Calculated properties

## Ni₂GeSi (P2₁), (001) slab, 4.6 Å thin film
DFT-LDA results
electron work function: 4.8 eV

## InAlPSb (P3m1)
DFT (PBE) results
ΔEf: -0.2 eV atom⁻¹

## Al3PAsSb (Cm), (010) surface, 4.1 Å film
r2SCAN meta-GGA results
VBM depth below vacuum: 5.8 eV

## Cu2ZnSnS4 (I-42m)
DFT (PBE) results
a: 5.468 Å
c lattice constant: 10.95 Å
expt.: a = 5.433, c = 10.837 Å (powder X-ray diffraction)

## Hf₂TiNbO₈ (I4̄m2)
DFT (PBE) results
remark: doubtful: the cell and its end members may not have kept one structure
ΔE_mix vs. I41/amd HfNbO₄ and I41/amd HfTiO₄: -31.02 meV atom⁻¹

## VAlO₃ (R3̄)
r2SCAN meta-GGA results
density of states within about 0.2 eV of the Fermi energy: 0.192 states/eV per atom
electron spin polarization in an energy window around EF: 100 %
max. atomic spin moment ms: 1.831 μB

## GaAl₄Sb₅ (R3m), (112̄0) slab, 6.5 Å thin film
r2SCAN meta-GGA results
E_vac − E_CBM: 4.8 eV

## Ge2SeTe (Cm), neutral Se-on-Te antisite (site 1 of 3), 36-atom cell, from the pure elements
DFT (PBEsol) results
energy of formation: -0.3 eV